Simulation summary

[DFT-LDA] sodium monophosphide, (001) thin film, film thickness ~10 Å: computed band gap = 1.1 eV
[HSE03] hcp indium metal: computed band gap = 0.0 eV [lab value: In (I4/mmm): band gap = 0 eV (a metal, no gap)]
[r2SCAN meta-GGA] IrAl3 (space group Pnma, no. 62), (110) surface, thickness t = 7.8 Å (remark: doubtful): computed band gap = 0.0 eV
[r2SCAN meta-GGA] ScZrZn2 (space group Fm-3m, no. 225), (110) surface, thickness t = 11.6 Å: computed band gap = 0.0 eV